Computed values

Calculations on CuFeO₇V₂ (space group C2) (under biaxial strain of +1.6% in the (010) plane) with PBEsol yield a largest spin moment on one atom of 3.789 μB, an energy relative to the unstrained cell of 2.097 meV/atom and a mean in-plane stress, positive in tension of 2.098 GPa. With PBE+D3(BJ), we obtain for β-GaS (+1.6% (0001) biaxial strain, out-of-plane dimension fixed) a mean distance to the nearest neighbour of 2.358 Å, a shortest distance from S to its first shell of neighbours of 2.358 Å and a longest distance from S to its first shell of neighbours of 2.358 Å. Calculations on BaO₆SnSrTi (space group Pmmm) with r2SCAN (remark: doubtful) yield a mean electron mass of 3.46 m_e. Calculations on hexagonal close-packed Pd (under biaxial strain of -1% in the (10-10) plane) with GFN1-xTB (tight binding) yield a lowest optical phonon at the zone centre (negative if imaginary) of 56.12 cm⁻¹. Calculations on Sc2H3P3O9 (space group P63/m) (+2.4% biaxial strain in the (0001) plane) with PBE yield a lattice constant a of 8.748 Å, a lattice constant c of 7.765 Å, a density of 2.129 g/cm³, a mean distance to the nearest neighbour of 1.552 Å, a shortest distance from O to its first shell of neighbours of 1.532 Å and a longest distance from O to its first shell of neighbours of 1.558 Å. In experiments on unstrained Sc2H3P3O9 (P63/m), a = 8.306, c = 7.697 Å (293 K, diffraction). Calculations on HfTi2VO8 (space group Cmmm) (-1.6% biaxial strain in the (010) plane) with PET-OMat-S (machine-learned potential) yield a volume of 10.8 Å³/atom. Calculations on B₅P₆Sc (space group Amm2) with optB88-vdW yield a density of states within about 0.4 eV of the Fermi level of 0.231 states/eV per atom. Calculations on Co₂Fe₂MnNiPdPt (space group R3m) (at 6 GPa) with PBE yield a density of states at the Fermi level of 1.206 states/eV per atom, a spin polarisation near the Fermi level of -62.60 % and a largest spin moment on one atom of 3.245 μB.